Computed values

Crystal & Symmetry & Case & Theory & Remark & Result & experiment \\
\hline
Ca2Mg3Au2Ga & Cm & neutral Mg vacancy (next to 3 Au, 5 Ca and 4 Mg), 48-atom cell & HSE & - & density of states within about 0.4 eV of the Fermi level 0.407 states/eV per atom & - \\
Ag$_2$LaO$_4$ & C2/c & neutral Ag on the La site (Ag$_\text{La}$), 28-atom cell & LDA & - & density of states within about 0.4 eV of the Fermi level 0.400 states/eV per atom & - \\
SrCaCu2Cl8 & I422 & - & LDA & - & density of states within about 0.4 eV of the Fermi level 0.360 states/eV per atom; spin polarisation near the Fermi level -1.76 %; largest spin moment on one atom 0.262 μB & - \\
Ir$_2$RuY$_4$ & R$\bar{3}$m & neutral Y-site vacancy (V$_\text{Y}$) (7-fold site), 28-atom cell & vdW-DF & - & density of states within about 0.4 eV of the Fermi level 0.625 states/eV per atom & - \\
AlZr$_6$C$_4$ & P2$_1$/m & neutral Al-site vacancy (V$_\text{Al}$), 44-atom cell & mBEEF & - & density of states within about 0.4 eV of the Fermi level 0.396 states/eV per atom & - \\
orthorhombic lanthanum titanium trioxide & - & - & LDA & - & density of states within about 0.4 eV of the Fermi level 0.432 states/eV per atom & - \\
GaZnSc$_2$ & P4/mmm & Al dopant on a Ga site (Al$_\text{Ga}$), 1 in 8 & GGA-PBEsol & - & density of states within about 0.4 eV of the Fermi level 0.649 states/eV per atom & - \\
LaPdGa & P-6m2 & - & r²SCAN & - & density of states within about 0.4 eV of the Fermi level 0.709 states/eV per atom & - \\
CuGeAsTe & R3m & Sn substituting for As, 1 in 7 & MS0 & - & density of states within about 0.4 eV of the Fermi level 0.258 states/eV per atom & - \\
TiHfTaSe6 & P3m1 & neutral Ta interstitial, 36-atom cell & r²SCAN+D3(BJ) & - & density of states within about 0.4 eV of the Fermi level 0.409 states/eV per atom & - \\
Ta$_2$ZrC$_3$ & C2/c & neutral Ta-site vacancy (V$_\text{Ta}$) (site 1 of 2), 36-atom cell & HSE & - & density of states within about 0.4 eV of the Fermi level 0.193 states/eV per atom & - \\
A15 PdTi$_3$ & - & Ta dopant on a Ti site (Ta$_\text{Ti}$), 1 in 24 & BEEF-vdW & - & density of states within about 0.4 eV of the Fermi level 1.322 states/eV per atom & - \\
AlSc$_4$N$_3$ & P6$_3$/mmc & Si dopant on an Al site (Si$_\text{Al}$), 25% Si & r²SCAN+rVV10 & - & density of states within about 0.4 eV of the Fermi level 0.216 states/eV per atom & - \\
Zn$_{15}$Rh & P312 & - & GGA-PBEsol & - & density of states within about 0.4 eV of the Fermi level 0.238 states/eV per atom & - \\
SnTi$_2$ & P6$_3$/mmc & - & mTASK & doubtful: the average over energy may be far from the value at the Fermi level itself, and can even change the other way & density of states within about 0.4 eV of the Fermi level 0.589 states/eV per atom & - \\
Nb$_2$Cu$_3$O$_8$ & P$\bar{1}$ & - & GGA-PBEsol & not the ground state; doubtful: the moment doesn't fit the electron count, so bands are partly filled on this k-mesh & density of states within about 0.4 eV of the Fermi level 0.296 states/eV per atom; spin polarisation near the Fermi level -8.28 %; largest spin moment on one atom 0.541 μB & ordered moment 0.69 μB (triclinic, polar helicoidal magnetic phase, powder, for Cu, 1.6 K) \\
SrMoF6 & R-3 & - & r²SCAN+rVV10 & - & density of states within about 0.4 eV of the Fermi level 0.460 states/eV per atom; spin polarisation near the Fermi level 100 %; largest spin moment on one atom 1.292 μB & - \\
Mo$_3$Nb$_2$S$_7$Se$_3$ & Cm & neutral S on the Mo site (S$_\text{Mo}$) (next to 4 S and 2 Se), 45-atom cell & TM & - & density of states within about 0.4 eV of the Fermi level 0.373 states/eV per atom & - \\
AlPdPt$_6$ & P4/mmm & - & LDA & - & density of states within about 0.4 eV of the Fermi level 0.945 states/eV per atom & - \\
CaAg6Ga4 & P-6m2 & Cd substituting for Ga (9-fold site), 1 in 12 & LDA & - & density of states within about 0.4 eV of the Fermi level 0.361 states/eV per atom & - \\
W & Pm-3n & Sc substituting for W (12-fold site), 1 in 32 & r²SCAN & - & density of states within about 0.4 eV of the Fermi level 0.466 states/eV per atom & - \\
AgCo & P$\bar{3}$m1 & - & TASK & - & density of states within about 0.4 eV of the Fermi level 0.649 states/eV per atom; spin polarisation near the Fermi level -64.63 %; largest spin moment on one atom 2.062 μB & - \\
ZrTiPt2Pd4 & P4/mmm & - & optB88-vdW & doubtful: the average over energy may be far from the value at the Fermi level itself, and can even change the other way & density of states within about 0.4 eV of the Fermi level 0.585 states/eV per atom & - \\
AgIn$_7$ & P$\bar{6}$m2 & - & LDA & - & density of states within about 0.4 eV of the Fermi level 0.431 states/eV per atom & - \\